| crystal | symmetry | case | functional | cell volume per atom [Å3/atom] | observed |
|---|---|---|---|---|---|
| Zr4TaN4 | I4/m, #87 | +2% biaxial strain in the (001) plane | PET-OMat-S (machine-learned potential) | 13.4 | - |
| ordered LaMg2.5Zn1.5 | C2, #5 | - | DFT-r2SCAN | 24.1 | - |
| InGa4N2As3 | R3m, #160 | +2.4% uniaxial strain along [11-20] | DFT-PBEsol | 19.0 | - |
| HfZr2N | Cmmm, #65 | - | mBEEF | 17.5 | - |
| Sc3As2Se | P-3m1, #164 | - | vdW-DF-cx | 20.1 | - |
| silver tantalate | C2/m, #12 | at 6 GPa | DFT-r2SCAN | 12.6 | AgTaO3 (R3c) at ambient pressure: volume = 12.10 Å³/atom (diffraction) |
| Zn3NbAu4 | P4/mmm, #123 | - | PET-MAD-S 1.6 (machine-learned potential) | 16.1 | - |
| RbCuCrTe2 | I-4m2, #119 | - | MACE-MPA-0 (machine-learned potential) | 29.4 | - |